First-principles data

At the PBEsol level, SnSi2CGe2 (space group Imm2) shows a DOS within ~0.2 eV of E_F of 0.019 states/eV per atom.
According to LDA, an ultrathin sheet of β-gallium monosulfide (space group P63/mmc, no. 194) (N = 3 layers) has an E_vac − E_VBM of 5.9 eV. When GaS (P63/mmc) is measured, the ionisation energy is 6.5 eV (ultraviolet photoemission in ultrahigh vacuum).
At the LDA level, an ultrathin sheet of 2H-molybdenum(IV) telluride (space group P63/mmc, no. 194) (1L) shows an energy of cleavage of 0.2 J/m^2.
According to PBE, a (100)-oriented surface of Ag2Tl2AsCl (space group Pmn21, no. 31) (6.9 Å thick) has an electron affinity of 3.6 eV.
At the SevenNet-l3i5 (machine-learned potential) level, LaZn2Pt3 (space group Cmmm) shows a ΔH_f of -0.8 eV per atom.
According to LDA, a (11-20)-oriented surface of Hf2CoAuSn2 (space group R3m, no. 160) (4.4 Å thick) has an electron affinity of 4.0 eV.
According to PBE, a (100)-oriented surface of YCo2Ge2 (space group I4/mmm, no. 139) (5.9 Å thick) has a work function φ of 4.0 eV.
At the LDA level, an ultrathin sheet of HfSTe (space group P3m1, no. 156) (N = 3 layers) (remark: doubtful) shows a work function φ of 4.9 eV.
According to PBEsol, a (11-20)-oriented surface of CoAgSi4 (space group R-3m, no. 166) (7.6 Å thick) has a work function φ of 4.8 eV.
At the PET-OMAD-S (machine-learned potential) level, a (100)-oriented surface of NbIrSi (space group Pnma, no. 62) (9.6 Å thick) shows a surface energy per unit area of 3.3 J/m^2.
At the AM05 level, a (100) slab of TiNbO4 (film thickness ca. 10 Å, Miller indices {110} in the underlying tetragonal lattice, Se substitution at the outermost O positions) shows a magnetization M of 0.1 μB/atom.
According to r²SCAN, an ultrathin sheet of CuGaBr4 (space group P2/m, no. 10) (N = 3 layers) has an electron affinity of 4.9 eV.
At the PBEsol level, TiVO4 (space group P21, no. 4) shows an a-axis lattice constant of 5.294 Å, a cell length b of 5.295 Å, a c-axis length of 5.389 Å, a density of 4.108 g/cc, an average nearest-neighbour interatomic distance of 1.891 Å and a β (conventional cell) of 119.4 degrees.
At the revTPSS level, a neutral Re monovacancy in Li2IrReO6 (space group R-3, no. 148) (40-atom host supercell) (remark: doubtful: the moment doesn't fit the electron count, so bands are partly filled on this k-mesh) shows a total magnetic moment per cell of 1.459 μB and a maximum site-projected spin moment of 0.189 μB.
At the PBEsol level, the (11-20) surface of Ge3Si (space group R3m) (4.0 Å film, hydrogen-capped) shows a γ (relative to bulk and molecular H2) of 0.299 J/m^2.
According to PET-OMat-S (machine-learned potential), a Te dopant on a Sb site in LiSrSb (space group Pnma, no. 62) (1 in every 8 substituted) has a substitution energy of -0.5 eV.
At the PBEsol level, a (100)-oriented surface of Nb2VN3 (space group Pmn21, no. 31) (8.7 Å thick) (remark: doubtful: it includes the strain energy of another functional's geometry) shows a surface energy per unit area of 3.3 J/m^2.
According to PET-OMat-S (machine-learned potential), a (11-20)-oriented surface of LaY (space group R3m, no. 160) (5.5 Å thick) has a surface energy per unit area of 0.8 J/m^2.
According to r2SCAN+D3(BJ), the (110) surface of BeSnP2 (space group I-42d) (7.6 Å film) has a surface energy per unit area of 1.2 J/m^2.
At the LDA level, a neutral Si monovacancy (site 6 of 8) in GeSi8C3 (space group P3m1, no. 156) (36-atom simulation cell, with respect to the elemental phases) (remark: doubtful: it includes the strain energy of another functional's geometry) shows an E_form of -1.0 eV.
According to HSEsol, an ultrathin sheet of diantimony triselenide (Sb2Se3) (space group Pnma, no. 62) (1L) has an electron affinity of 4.3 eV. Experiment gives Sb2Se3 (Pnma) an electron affinity of 4.15 eV.
According to PBEsol, the (100) surface of Y2AlSi2 (space group Immm) (8.2 Å film) has a calculated bandgap of 0.0 eV.
At the LAK level, Nb2CN (space group Pm, no. 6) shows a DOS within ~0.4 eV of E_F of 0.400 states/eV per atom.
According to rVV10, a (010) slab of TiPtSi2 (≈11-Å-thick layer with the outermost Si substituted by Al, indices in the ordered crystal's lattice basis) has a DOS within ~0.2 eV of E_F of 0.750 states/eV per atom.